Calculated properties

| Formula | Symmetry | lab value | Functional | Remark | ΔH_f [eV/atom] |
|---|---|---|---|---|---|
| CaWO4 | I41/a | formation enthalpy -1645 kJ/mol (298 K, Barin's thermochemical tables) | r2SCAN meta-GGA | - | -2.87 |
| cubic BePr3PTe4 | P-43m | - | DFT (PBEsol) | - | -0.82 |
| trigonal CoNi7Si4 | P-3m1 | - | revPBE | - | -0.44 |
| cubic Cs2WI6 | Fm-3m | - | DFT (PBEsol) | - | -0.92 |
| C15 ZrFe2 | Fd-3m | formation enthalpy -75 kJ/mol | revPBE | - | -0.30 |
| rhombohedral RuFe | R-3m | - | DFT (PBEsol) | not the ground state; doubtful: it includes the strain energy of another functional's geometry | 0.19 |
| orthorhombic LiAsCr4O8 | Imm2 | - | PW91 | - | -1.99 |
| tetragonal NaIn2 | I4/mmm | - | PW91 | - | -0.14 |
| tetragonal SnGe4 | I-4m2 | - | DFT (PBE) | - | 0.04 |
| monoclinic MgHg3S4 | Pm | - | DFT (PBEsol) | - | -0.48 |
| orthorhombic Na2CrO4 | Cmcm | formation enthalpy -1334 kJ/mol (298 K) | r2SCAN meta-GGA | - | -2.02 |
| tetragonal WMoO6 | P4/mmm | - | DFT-LDA | doubtful: it includes the strain energy of another functional's geometry | -2.35 |
| Ag3IBr2 | P-3m1 | - | DFT (PBE) | - | -0.34 |
| trigonal Sn2ZrS6 | P-3m1 | - | MACE-MPA-0+D3(BJ) (machine-learned potential) | - | -0.92 |
| monoclinic GeSiN2O | Cm | - | SCAN | doubtful: it includes the strain energy of another functional's geometry | -1.25 |
| monoclinic CuAu2TeS3I | Cm | - | rSCAN | doubtful: it includes the strain energy of another functional's geometry | -0.03 |
| trigonal LaScO3 | P3m1 | - | MACE-MPA-0 (machine-learned potential) | - | -3.47 |
| rhombohedral GeSb2S2Te2 | R3m | - | vdW-DF-cx | doubtful: it includes the strain energy of another functional's geometry | -0.21 |
| Hg2Cd5S6Te | R3m | - | DFT (PBEsol) | - | -0.44 |
| cubic perovskite PbHfO3 | - | - | DFT (PBE) | - | -2.48 |
| orthorhombic MnPtNi2 | Pmmm | - | WC | doubtful: it includes the strain energy of another functional's geometry | -0.08 |
| RuO2 | Pa-3 | RuO2 (tetragonal, P42/mnm): formation enthalpy -305 kJ/mol, or -1.054 eV/atom (298 K) | SevenNet-l3i5 (machine-learned potential) | - | -0.92 |
| trigonal MgZnSe2 | P3m1 | - | SevenNet-0 (machine-learned potential) | - | -0.97 |
| rhombohedral CdRuP2 | R3m | - | DFT (PBEsol) | - | 0.10 |